Calculated properties

Calculations on ordered GaSe0.75S0.25 [P3m1, no. 156] (+1% [1-100] uniaxial strain) with PBE+D3(BJ) yield a mean lateral strain ε_lat of -0.242 %.
With rev-vdW-DF2, we obtain for CoI2 [P-3m1] (at 2 GPa) an electronic density of states near the Fermi level (within about 0.2 eV) of 0.729 states/eV per atom, an average band velocity magnitude at EF of 2.822 10⁵ m/s, a spin polarization near EF of 97.50 % and a highest spin magnetic moment among all atomic sites of 0.905 Bohr magnetons.
Calculations on KCdCl3 [Pm-3m] with HSE06@PBE yield a computed energy band gap of 3.12 eV.
With HSE06@PBE, we obtain for ordered Ge1.5Si1.5N4 [C2, no. 5] (fixed Zr3Si3N8 cell) a computed energy band gap of 2.60 eV.
With DFT (LDA), we obtain for a sheet of SnMgS2 (+2% uniaxial strain along the shortest lattice vector) a direction-averaged hole mass mh (harmonic mean) of 1.250 m_0, an energy difference ΔE with respect to the unstrained lattice of 1.205 meV atom⁻¹ and a uniaxial stress (tension positive) of 0.554 N/m.
Calculations on Mn2STe [R-3m] with DFT-PBEsol (remark: doubtful) yield an electronic density of states near the Fermi level (within about 0.2 eV) of 0.254 states/eV per atom.
Calculations on CO2 [Ima2] with DFT-PBE yield a computed energy band gap of 7.16 eV.
In the lab, unstrained CaF2 (Fm-3m) shows a band gap of 12.0 eV (298 K). Calculations on fluorite CaF2 ((001)-plane biaxial strain: -3%) with HSE06@PBE yield a computed energy band gap of 9.58 eV.
Calculations on rutile ZnF2 [P42/mnm] with DFT-PBE yield a total (electronic + ionic) dielectric constant of 8.3.
With EAM (force field), we obtain for Pt3NiCo2 [P-3m1, no. 164] a minimum optical phonon frequency ω_min at the Γ point (imaginary modes negative) of 79.71 cm^-1.
As measured, Ga0.75Al0.25As (alloy, F-43m) has a band gap of 1.81 eV (film, 300 K, direct, reflectivity). Calculations on luzonite-type Ga0.75Al0.25As with DFT-HSE06 yield a computed smallest direct gap of 1.690 eV.
With DFT (LDA), we obtain for Rh2CrO4 [Fd-3m, no. 227] (remark: doubtful) a volume of 10.4 Å^3/atom.
With SevenNet-0 (machine-learned potential), we obtain for ordered ScIn0.5Ga0.5O3 [P-6m2, no. 187] a volume of 12.4 Å^3/atom.
With DFT-HSE06, we obtain for TiSi3O8 [C2, no. 5] a computed smallest direct gap of 6.227 eV.
With rev-vdW-DF2, we obtain for ordered TiS1.5Se0.5 [P3m1, no. 156] a ΔHf of -1.29 eV per atom.
As measured, unstrained NaPN2 (I-42d) has a = 4.972, c = 6.976 Å (quoted from Landskron et al.). With DFT-PBEsol, we obtain for chalcopyrite NaPN2 ((001)-plane biaxial strain: -2.4%) an a-axis length of 4.847 Å, a unit cell dimension c of 7.227 Å, a ρ of 3.206 g/cm³, a nearest-neighbor distance averaged over all atoms of 1.814 Å, a min. P–1NN distance of 1.636 Å and a longest P–neighbour distance in the first coordination sphere of 1.636 Å.
Calculations on TiCa2GeN4 [I-4, no. 82] (-1% [100] uniaxial strain) with DFT-PBEsol yield a unit cell dimension c of 7.529 Å, a ρ of 3.938 g/cm³, a nearest-neighbor distance averaged over all atoms of 2.003 Å, a min. Ge–1NN distance of 1.872 Å, a longest Ge–neighbour distance in the first coordination sphere of 1.880 Å and a mean lateral strain ε_lat of -0.024 %.
With vdW-DF-cx, we obtain for TiSiO4 [Pmma, no. 51] a volume of 20.8 Å^3/atom.
With WC, we obtain for TiGe [F-43m, no. 216] (remark: doubtful: it includes the strain energy of another functional's geometry) an energy relative to the P63/mmc phase of 624.4 meV atom⁻¹.
Experimentally, Ge (Fd-3m) has a volume of 22.64 Å³/atom (298 K, diffraction). Calculations on Ge with DFT-PBEsol yield a volume of 22.8 Å^3/atom.
With DFT (LDA), we obtain for Ga3Ge [C2/m, no. 12] a ΔHf of 0.10 eV per atom.
With PET-OMAD-S+D3(BJ) (machine-learned potential), we obtain for CuAu-ordered Ga2SbAs [P-4m2] (+1.5% biaxial strain in the (100) plane) a minimum optical phonon frequency ω_min at the Γ point (imaginary modes negative) of 65.05 cm^-1.
Calculations on ordered CdS0.5Te0.5 [P63mc, no. 186] with DFT-PBEsol yield a volume of 29.3 Å^3/atom.
With MACE-MPA-0 (machine-learned potential), we obtain for ScLaB2Te6 [R-3, no. 148] (remark: doubtful: it relaxed to a cell whose proportions differ from the given one's by over 8%; without LO-TO splitting) a highest optical phonon frequency at Γ of 533 cm^-1.